DFT results

According to r2SCAN shifted to the HSE06 gap + SOC, YbBr2 (ytterbium dibromide) (space group Pbcn) has a RI (long-wavelength limit) of 1.88, an ε∞ of 3.53, a n at 589 nm of 1.96, a long-wavelength birefringence of 0.047, a birefringence value (Δn) at λ = 589 nm of 0.070 and a direct absorption onset at α = 1 μm⁻¹ of 2.80 eV.
According to r2SCAN shifted to the HSE06 gap, SrCa2Si3O9 (space group P-1) has a RI (long-wavelength limit) of 1.66, an ε∞ of 2.75, a n at 589 nm of 1.67, a long-wavelength birefringence of 0.006, a birefringence value (Δn) at λ = 589 nm of 0.006 and a reciprocal dispersive power of 70.
At the r2SCAN+rVV10 shifted to the HSE06 gap level, KLiRuBr6 (space group P312) shows a RI (long-wavelength limit) of 2.10, an ε∞ of 4.42, a n at 589 nm of 2.30, a long-wavelength birefringence of 0.067, a birefringence value (Δn) at λ = 589 nm of 0.472 and a direct absorption onset at α = 1 μm⁻¹ of 1.58 eV.
At the r2SCAN+rVV10 shifted to the HSE06 gap level, Ba2TeSe (space group R-3m) shows a RI (long-wavelength limit) of 2.27, an ε∞ of 5.15, a n at 589 nm of 2.44, a long-wavelength birefringence of 0.005, a birefringence value (Δn) at λ = 589 nm of 0.001 and a direct absorption onset at α = 1 μm⁻¹ of 2.75 eV.
At the r2SCAN+U shifted to the HSE06 gap level, BaDyFe4O7 (space group P21) shows a RI (long-wavelength limit) of 2.07, an ε∞ of 4.27, a n at 589 nm of 2.23, a long-wavelength birefringence of 0.041, a birefringence value (Δn) at λ = 589 nm of 0.131 and a direct absorption onset at α = 1 μm⁻¹ of 2.34 eV.
At the r2SCAN shifted to the HSE06 gap level, Mg3HgS4 (space group Pmn2_1) shows a RI (long-wavelength limit) of 2.13, an ε∞ of 4.55, a n at 589 nm of 2.24, a long-wavelength birefringence of 0.017, a birefringence value (Δn) at λ = 589 nm of 0.022 and a reciprocal dispersive power of 14.
At the r2SCAN+rVV10 shifted to the HSE06 gap level, anti-K2NiF4-type Ca4Sb2O shows a RI (long-wavelength limit) of 2.76, an ε∞ of 7.63, a n at 589 nm of 3.24, a long-wavelength birefringence of 0.089, a birefringence value (Δn) at λ = 589 nm of 0.177 and a direct absorption onset at α = 1 μm⁻¹ of 1.84 eV.
At the r2SCAN+rVV10 shifted to the HSE06 gap level, Cs4CaCd3Br12 (space group Im-3m) shows a RI (long-wavelength limit) of 1.87, an ε∞ of 3.49, a n at 589 nm of 1.92, a reciprocal dispersive power of 21, a direct absorption onset at α = 1 μm⁻¹ of 3.35 eV and a computed onset–gap separation (E_onset − E_gap) of 0.43 eV.
At the r2SCAN shifted to the HSE06 gap level, K3U2NpO9 (space group P-3m1) shows a RI (long-wavelength limit) of 1.98, an ε∞ of 3.91, a n at 589 nm of 2.02, a long-wavelength birefringence of 0.013, a birefringence value (Δn) at λ = 589 nm of 0.014 and a reciprocal dispersive power of 31.
According to r2SCAN shifted to the HSE06 gap + SOC, LiBi2TaS6 (space group R3) has a RI (long-wavelength limit) of 3.33, an ε∞ of 11.1, a n at 589 nm of 4.37, a long-wavelength birefringence of 0.308, a birefringence value (Δn) at λ = 589 nm of 0.575 and a direct absorption onset at α = 1 μm⁻¹ of 1.61 eV.
According to r2SCAN shifted to the HSE06 gap, Zr3SnO8 (space group I-42m) has a RI (long-wavelength limit) of 2.13, an ε∞ of 4.52, a n at 589 nm of 2.17, a long-wavelength birefringence of 0.084, a birefringence value (Δn) at λ = 589 nm of 0.091 and a reciprocal dispersive power of 38.
According to r2SCAN+rVV10 shifted to the HSE06 gap, NH4Eu(SO4)2 (space group P2_1/c) has a RI (long-wavelength limit) of 1.71, an ε∞ of 2.91, a n at 589 nm of 1.77, a long-wavelength birefringence of 0.118, a birefringence value (Δn) at λ = 589 nm of 0.173 and a reciprocal dispersive power of 7.9. In the lab, NH4Eu(SO4)2 (phase not stated) shows a refractive index of 1.629 (at 589 nm, greatest principal value).
At the r2SCAN+rVV10 shifted to the HSE06 gap level, C24H22CuN4O4 (space group P-1) shows a RI (long-wavelength limit) of 1.77, an ε∞ of 3.13, a n at 589 nm of 1.81, a long-wavelength birefringence of 0.439, a birefringence value (Δn) at λ = 589 nm of 0.493 and a reciprocal dispersive power of 25.
At the r2SCAN+rVV10 shifted to the HSE06 gap level, K2TcOCl5 (space group Pnma) shows a RI (long-wavelength limit) of 1.88, an ε∞ of 3.53, a n at 589 nm of 1.96, a long-wavelength birefringence of 0.018, a birefringence value (Δn) at λ = 589 nm of 0.012 and a direct absorption onset at α = 1 μm⁻¹ of 2.32 eV.
At the r2SCAN shifted to the HSE06 gap level, Li3TeS3Br (space group R3m) shows a RI (long-wavelength limit) of 2.09, an ε∞ of 4.38, a n at 589 nm of 2.20, a long-wavelength birefringence of 0.172, a birefringence value (Δn) at λ = 589 nm of 0.200 and a reciprocal dispersive power of 13.
At the r2SCAN+rVV10 shifted to the HSE06 gap level, C5H12CdCl3N (space group Cc) shows a RI (long-wavelength limit) of 1.70, an ε∞ of 2.88, a n at 589 nm of 1.72, a long-wavelength birefringence of 0.023, a birefringence value (Δn) at λ = 589 nm of 0.025 and a reciprocal dispersive power of 48.
At the r2SCAN shifted to the HSE06 gap level, Li2Cu2HfS4 (space group C2/m) shows a RI (long-wavelength limit) of 2.69, an ε∞ of 7.24, a n at 589 nm of 3.01, a long-wavelength birefringence of 0.310, a birefringence value (Δn) at λ = 589 nm of 0.517 and a direct absorption onset at α = 1 μm⁻¹ of 1.69 eV.
According to r2SCAN shifted to the HSE06 gap, Sc2S3 (scandium sesquisulfide) (space group P-1) has a RI (long-wavelength limit) of 2.59, an ε∞ of 6.71, a n at 589 nm of 2.83, a long-wavelength birefringence of 0.051, a birefringence value (Δn) at λ = 589 nm of 0.058 and a direct absorption onset at α = 1 μm⁻¹ of 2.88 eV.
According to r2SCAN+U shifted to the HSE06 gap, Li4AgCrCl8 (space group Cmmm) has a RI (long-wavelength limit) of 1.81, an ε∞ of 3.28, a n at 589 nm of 1.85, a long-wavelength birefringence of 0.025, a birefringence value (Δn) at λ = 589 nm of 0.028 and a reciprocal dispersive power of 22.
At the r2SCAN shifted to the HSE06 gap level, NaPbVO5 (space group C2/c) shows a RI (long-wavelength limit) of 2.06, an ε∞ of 4.22, a n at 589 nm of 2.14, a long-wavelength birefringence of 0.124, a birefringence value (Δn) at λ = 589 nm of 0.145 and a reciprocal dispersive power of 16.
At the r2SCAN shifted to the HSE06 gap level, Na7NbP4 (space group Pmn2_1) shows a RI (long-wavelength limit) of 2.65, an ε∞ of 7.05, a n at 589 nm of 3.54, a long-wavelength birefringence of 0.044, a birefringence value (Δn) at λ = 589 nm of 0.166 and a direct absorption onset at α = 1 μm⁻¹ of 2.01 eV.
According to r2SCAN+rVV10 shifted to the HSE06 gap, Rb2Se5 (space group P2_12_12_1) has a RI (long-wavelength limit) of 2.46, an ε∞ of 6.06, a n at 589 nm of 3.01, a long-wavelength birefringence of 0.139, a birefringence value (Δn) at λ = 589 nm of 0.148 and a direct absorption onset at α = 1 μm⁻¹ of 1.78 eV.
According to r2SCAN+rVV10 shifted to the HSE06 gap, Cd2AsBr (space group I-42d) has a RI (long-wavelength limit) of 2.54, an ε∞ of 6.43, a n at 589 nm of 2.80, a long-wavelength birefringence of 0.111, a birefringence value (Δn) at λ = 589 nm of 0.207 and a direct absorption onset at α = 1 μm⁻¹ of 1.49 eV.
According to r2SCAN shifted to the HSE06 gap, K3AgF7 (space group Cm) has a RI (long-wavelength limit) of 1.72, an ε∞ of 2.97, a n at 589 nm of 2.08, a long-wavelength birefringence of 0.115, a birefringence value (Δn) at λ = 589 nm of 0.655 and a direct absorption onset at α = 1 μm⁻¹ of 2.16 eV.
According to r2SCAN shifted to the HSE06 gap, Sr3SiP4 (space group Pnma) has a RI (long-wavelength limit) of 3.09, an ε∞ of 9.56, a n at 589 nm of 4.16, a long-wavelength birefringence of 0.326, a birefringence value (Δn) at λ = 589 nm of 1.116 and a direct absorption onset at α = 1 μm⁻¹ of 1.98 eV.
According to r2SCAN shifted to the HSE06 gap, LiCr2PaO8 (space group I-4m2) has a RI (long-wavelength limit) of 2.24, an ε∞ of 5.02, a n at 589 nm of 2.42, a long-wavelength birefringence of 0.041, a birefringence value (Δn) at λ = 589 nm of 0.007 and a direct absorption onset at α = 1 μm⁻¹ of 2.50 eV.
According to r2SCAN shifted to the HSE06 gap, Ti2NiPtGe2 (space group Pm) has a RI (long-wavelength limit) of 4.27, an ε∞ of 18.3, a n at 589 nm of 6.00, a long-wavelength birefringence of 0.060, a birefringence value (Δn) at λ = 589 nm of 0.227 and a direct absorption onset at α = 1 μm⁻¹ of 1.52 eV.
At the r2SCAN shifted to the HSE06 gap level, AgTiF5 (space group C2/c) shows a RI (long-wavelength limit) of 1.67, an ε∞ of 2.78, a n at 589 nm of 1.72, a long-wavelength birefringence of 0.156, a birefringence value (Δn) at λ = 589 nm of 0.197 and a reciprocal dispersive power of 15.
At the r2SCAN shifted to the HSE06 gap level, YbF3 (space group Pnma) shows a RI (long-wavelength limit) of 1.52, an ε∞ of 2.31, a n at 589 nm of 1.53, a long-wavelength birefringence of 0.038, a birefringence value (Δn) at λ = 589 nm of 0.039 and a reciprocal dispersive power of 140. When it is measured, the refractive index is 1.48 (at 2200 nm) and the electronic permittivity is 2.397 (along c, 295 K, polarized infrared reflectance).
At the r2SCAN+rVV10 shifted to the HSE06 gap level, In(SeO3)Cl (space group Pbca) shows a RI (long-wavelength limit) of 1.88, an ε∞ of 3.55, a n at 589 nm of 1.92, a long-wavelength birefringence of 0.159, a birefringence value (Δn) at λ = 589 nm of 0.169 and a reciprocal dispersive power of 34.
At the r2SCAN+rVV10 shifted to the HSE06 gap level, RbSb3Se5 (space group P2_1/c) shows a RI (long-wavelength limit) of 3.12, an ε∞ of 9.75, a n at 589 nm of 4.12, a long-wavelength birefringence of 0.360, a birefringence value (Δn) at λ = 589 nm of 0.931 and a direct absorption onset at α = 1 μm⁻¹ of 1.79 eV.
According to r2SCAN+U+rVV10 shifted to the HSE06 gap, K2LiVBr6 (space group C2/m) has a RI (long-wavelength limit) of 1.84, an ε∞ of 3.40, a n at 589 nm of 1.91, a long-wavelength birefringence of 0.043, a birefringence value (Δn) at λ = 589 nm of 0.062 and a reciprocal dispersive power of 13.